According to PBEsol, Ag2Al (space group Cmmm, No. 65) (-1% uniaxial strain along [010]) has a N(E) within ~0.2 eV of EF of 0.260 states/eV per atom.
At the PBEsol+D3 level, Ca2LaAgSe4 (space group Cmmm, No. 65) (remark: doubtful: it includes the strain energy of another functional's geometry) shows an E_f of -1.7 eV atom⁻¹.
At the HSE06 level, UIr2Si2 (space group P4/nmm) (remark: not the ground state; doubtful: it includes the strain energy of another functional's geometry) shows an E_f of -1.2 eV atom⁻¹.
According to r2SCAN, Ni4P2O9 (space group Pnma, No. 62) has a magnetization M of 0.5 μB per atom.
According to HSE06, AmSb (space group R-3m) has a N(E) within ~0.4 eV of EF of 0.785 states/eV per atom and a max. atomic spin moment ms of 6.424 μB.
According to TPSSh, MnSe (space group P63mc) (remark: not the ground state) has a magnetization M of 2.5 μB per atom.
At the r2SCAN level, Cs2CaZn2S4 (space group C2/m, No. 12) (+2% uniaxial strain along [010]) (remark: doubtful) shows a hole conductivity effective mass (directional harmonic mean) of 1.000 m0.
At the vdW-DF3-opt1 level, Pb2AlNbO6 (space group Fm-3m, No. 225) (+2.4% uniaxial strain along [110]) shows a calculated minimum direct energy gap of 2.380 eV.
According to PET-MAD-S 1.6 (machine-learned potential), Ti3NbSiC2 (space group Cmcm, No. 63) (remark: without LO-TO splitting) has a highest optical phonon frequency at Γ of 662 cm^-1.
At the r2SCAN level, Sc2InGaN4 (space group Ima2, No. 46) shows a relative energy E_rel (reference: Amm2 ordering) of -14.29 meV atom⁻¹.
According to PBEsol, Tl2CuMnCl6 (space group C2/m, No. 12) (spins parallel) has a max. atomic spin moment ms of 3.747 μB.
According to PET-OMat-S (machine-learned potential), NaAg2GeSi (space group I4mm) (remark: without LO-TO splitting) has a highest optical phonon frequency at Γ of 330 cm^-1.
At the CHGNet 0.3.0 (machine-learned potential) level, wurtzite aluminum monophosphide (-0.75% biaxial strain in the (0001) plane) shows a volume per atom of 21 Å³/atom.
At the BEEF-vdW level, scandium sesquiselenide (Sc2Se3) (space group Fddd, No. 70) (-1.5% uniaxial strain along [001]) (remark: doubtful) shows a CBM effective mass of 0.46 m0.
According to WC, 8H-SiC (space group P63mc) (-0.8% biaxial strain in the (11-20) plane) has a hole conductivity effective mass (directional harmonic mean) of 0.602 m0. Measurements on unstrained SiC (phase not stated) find a hole mass of 1 m_e (mean value).
According to EAM (force field), TiCuAl (space group Imma, No. 74) has a volume per atom of 15 Å³/atom.
According to LDA, C6H8B2Se4 (space group P-1) has a CBM effective mass of 2.07 m0.
According to PET-OMat-S (machine-learned potential), VTa8 (space group I4/mmm, No. 139) has a Hill-averaged shear modulus GH of 35.67 GPa, a modulus of elasticity (Hill average) of 100.6 GPa, a C11 of 233.5 GPa, a C12 of 162.7 GPa, a C13 of 162.1 GPa and a C33 of 234.8 GPa.
According to TPSS, KPdAu3C6N6 (space group P312, No. 149) (remark: doubtful: it includes the strain energy of another functional's geometry) has an E_f of 0.3 eV atom⁻¹.
According to EAM (force field), TiCo4Cu (space group F-43m) has a polycrystalline P-wave velocity of 5.537 km s⁻¹, a transverse elastic wave velocity in the polycrystal of 2.843 km s⁻¹ and a Debye temperature derived from elastic moduli of 407.1 K.
According to r2SCAN, Ta4Al (space group Fmmm, No. 69) has a density of 14.16 g cm⁻³, a mean nearest-neighbour distance of 2.807 Å, a lattice parameter a of 3.396 Å, a unit-cell parameter b of 4.545 Å, a cell parameter along the c axis of 22.82 Å and a mean Ta-site bond distance (CN = 14) of 3.036 Å.
At the SevenNet-l3i5 (machine-learned potential) level, LiBiOSe (space group P4/nmm, No. 129) shows a Hill-averaged shear modulus GH of 24.36 GPa, a modulus of elasticity (Hill average) of 65.54 GPa, a C11 of 133.7 GPa, a C12 of 64.61 GPa, a C13 of 47.34 GPa and a C33 of 79.22 GPa.
According to PBEsol, Ca3ZrTi2O9 (space group P-3m1) has a CBM effective mass of 0.60 m0.
At the r²SCAN+D3(BJ) level, CuZnTe2 (space group P3m1) shows a N(E) within ~0.2 eV of EF of 0.483 states/eV per atom and an average band velocity magnitude at EF of 4.736 10⁵ m/s.
At the PET-MAD-S 1.6 (machine-learned potential) level, K2CdSiTe4 (space group Fmm2, No. 42) shows a transverse elastic wave velocity in the polycrystal of 1.591 km s⁻¹ and a Debye temperature derived from elastic moduli of 163.9 K.
At the r²SCAN+rVV10 level, TiNBr (space group R-3m) (+1.5% biaxial strain in the (0001) plane, other dimensions held) shows a calculated minimum direct energy gap of 1.531 eV.
At the r2SCAN level, Cd2Hg3S2Se3 (space group Cm, No. 8) (-2.4% biaxial strain in the (100) plane) shows a volume per atom of 27 Å³/atom.
According to PBEsol, K2S3 (space group Cmc21) has a volume per atom of 26 Å³/atom. Experiment gives it a volume of 27.08 Å³/atom (diffraction).
According to PBEsol, Y4PdNi2Zn (space group R-3m, No. 166) has an E_f of -0.5 eV atom⁻¹.
According to PBEsol, BaZrTi2O7 (space group C2, No. 5) has a CBM effective mass of 2.10 m0.
According to r2SCAN, Co3AuSn6 (space group R-3m, No. 166) has a density of 9.325 g cm⁻³, a mean nearest-neighbour distance of 2.623 Å, a lattice parameter a of 4.182 Å, a cell parameter along the c axis of 38.31 Å and a mean Co-site bond distance (CN = 8) of 2.646 Å.
According to LDA, AsSeCl (space group P21/m, No. 11) has a B0 of 31 GPa.